body-centered cubic Mo, at p = 5 GPa by DFT-PBE → average volume per atom 15.5 Å3/atom; vs experiment: Mo (Im-3m) at ambient pressure: volume = 15.59 Å³/atom (diffraction)
rhombohedral PdRu₃Li₃O₈ (R3̄m, rhombohedral) by LDA+U (remark: doubtful: differences from other cells or methods may come from unequal k-meshes, smearings or other settings) → density of electronic states g(E) within roughly 0.4 eV on either side of the Fermi level 0.498 states/eV per atom, spin polarisation near the Fermi level -41.59 %, maximum site-projected spin moment 0.888 Bohr magnetons
orthorhombic SnV₂Ge (Pmmm, orthorhombic) by DFT-PBEsol → density of electronic states g(E) within roughly 0.2 eV on either side of the Fermi level 0.834 states/eV per atom, mean Fermi velocity ⟨vF⟩ 3.570 10⁵ m/s
Fe2CoPt2Ir3 (Pmm2), -3% biaxial strain in the (010) plane by DFT-PBE → density of electronic states g(E) within roughly 0.2 eV on either side of the Fermi level 1.020 states/eV per atom, spin polarisation near the Fermi level 5.40 %, maximum site-projected spin moment 2.908 Bohr magnetons
hexagonal AgCNS (P6₃mc, hexagonal) by DFT-PBE → lowest q = 0 optical phonon frequency ν_opt (minus sign if imaginary) 15.56 cm-1
monoclinic Al₄AsSb₃ (Cm, monoclinic) by DFT-PBE → electron effective mass 0.10 m0
hexagonal Hf₅Sc (P6̄2m, hexagonal) by LDA (VWN) → density of electronic states g(E) within roughly 0.2 eV on either side of the Fermi level 0.700 states/eV per atom
Cd4HgS5 (Imm2) by PET-MAD-S 1.6+D3(BJ) (machine-learned potential) → bulk modulus B0 61 GPa
tetragonal B₄SbAs₂P (P4̄2m, tetragonal) by revPBE (remark: doubtful) → electron effective mass 0.31 m0
A15 Cr₃Si, -1.2% equibiaxial strain in (111) by DFT-PBE → density of electronic states g(E) within roughly 0.2 eV on either side of the Fermi level 0.703 states/eV per atom, strain energy 5.742 meV per atom, average of the two in-plane principal stresses (tension taken as positive) -6.120 GPa
trigonal AlIn₅Ni₃ (P3m1, trigonal) by MACE-MPA-0 (machine-learned potential) → bulk modulus B0 74 GPa
tetragonal MnO₂ (P4₂nm, tetragonal), +1% uniaxial deformation along [110] by DFT-PBE → total magnetic moment per atom 0.00 μB per atom